First-principles data

compound; symmetry; system; method; remark; result; measured
cubic Mn₃Ni; No. 221; -; GGA-PBE; not the ground state; "spin polarisation near the Fermi level 14.85 %; largest spin moment on one atom 0.388 μB"; -
Sc2CaTiO6; R3; -; GGA-PBE; doubtful; mean electron mass 4.53 m_e; -
orthorhombic Mg₂Zn₃O₅; No. 44; -; MACE-MPA-0 (machine-learned potential); -; energy of formation -2.05 eV/atom; -
tetragonal ScIrSi₃; No. 107; -; GGA-PBE; -; volume 16.5 Å³/atom; -
rhombohedral Pb₅S₃Te₂; No. 166; +1.6% biaxial strain in the (0001) plane, other dimensions held; GGA-PBEsol; -; "mean distance to the nearest neighbour 3.048 Å; shortest distance from Te to its first shell of neighbours 3.220 Å; longest distance from Te to its first shell of neighbours 3.223 Å"; -
rhombohedral AlBN₂; No. 160; -; GGA-PBE; doubtful; hole mass (harmonic mean over directions) 0.701 m_e; -
rhombohedral PdNi; No. 166; -; GGA-PBE; -; volume 13.4 Å³/atom; -
hexagonal Na3Bi; P63/mmc; -; PBEsol+D4; without LO-TO splitting; top optical phonon 187 cm-1; -
tetragonal silicon disulfide; -; -1.5% biaxial strain in the (001) plane; DFT-LDA; -; volume 20.5 Å³/atom; unstrained SiS2 (I-42d): volume 21.34 Å³/atom (diffraction)
rhombohedral Mo₃Cr₃Ga₂; No. 155; -; GGA-PBE; -; density of states within about 0.2 eV of the Fermi level 0.629 states/eV per atom; -
trigonal HfSnS₄; No. 156; +2% biaxial strain in the (0001) plane, other dimensions held; GW (G₀W₀@LDA); -; theoretical smallest direct gap 2.655 eV; -
Cu2ZnSnS4; I-4; -1.6% biaxial strain in the (001) plane; GGA-PBEsol; -; strain normal to the (001) plane 2.045 %; -
trigonal NiAs₂O₆; No. 162; -; DFT-LDA; -; largest spin moment on one atom 1.602 μB; ordered moment 2.11 μB (for Ni)
rhombohedral In₃ScO₆; No. 146; -; MACE-MPA-0 (machine-learned potential); -; "shear modulus (Hill average) 64.80 GPa; Young's modulus (Hill average) 170.8 GPa; elastic constant C11 265.7 GPa; elastic constant C12 134.2 GPa; elastic constant C13 103.5 GPa; elastic constant C33 210.2 GPa"; -
monoclinic Ge₄SSe₂Te; No. 6; +2% biaxial strain in the (001) plane, other dimensions held; rev-vdW-DF2; -; "mean distance to the nearest neighbour 2.559 Å; shortest distance from Ge to its first shell of neighbours 2.408 Å; longest distance from Ge to its first shell of neighbours 2.828 Å"; -
trigonal In₂GaSb₃; No. 156; -; PET-MAD-S 1.6 (machine-learned potential); -; lowest optical phonon at the zone centre (negative if imaginary) 35.51 cm⁻¹; -
Hf2GeSiO8; P-4m2; -; PET-OMat-S (machine-learned potential); -; volume 24.5 Å³/atom; -
CdGa2Se4; Fd-3m; on the lattice of CdAl2Se4; GGA-PBE; -; "mean distance to the nearest neighbour 2.609 Å; mean distance from the Ga site to its 6 nearest neighbours 2.608 Å"; -
orthorhombic Li₂AgSb; No. 63; +1.6% biaxial strain in the (001) plane; GGA-PBE; without LO-TO splitting; top optical phonon 332 cm-1; -
Ag; Fm-3m; -; r²SCAN; -; volume 17.3 Å³/atom; volume 17.06 Å³/atom (diffraction)
hexagonal CuBeAs; No. 194; -; GGA-PBEsol; "doubtful; without LO-TO splitting"; top optical phonon 694 cm-1; -
monoclinic Zr₂NiZnAl₂; No. 12; -2% biaxial strain in the (001) plane; PET-OMAD-S (machine-learned potential); -; "energy relative to the unstrained cell 8.736 meV/atom; mean in-plane stress, positive in tension -4.200 GPa"; -
cubic iron triantimonide; No. 204; -; GGA-PBEsol; -; "density 7.560 g/cm³; mean distance to the nearest neighbour 2.511 Å; lattice constant a 9.045 Å; mean distance from the Fe site to its 6 nearest neighbours 2.511 Å"; a = 9.212 Å (skutterudite)
2H-tungsten diselenide; -; +3% uniaxial strain along [11-20], other dimensions held; vdW-DF-cx; -; theoretical smallest direct gap 1.403 eV; unstrained WSe2 (P63/mmc): smallest direct gap 1.62 eV (spectroscopic ellipsometry)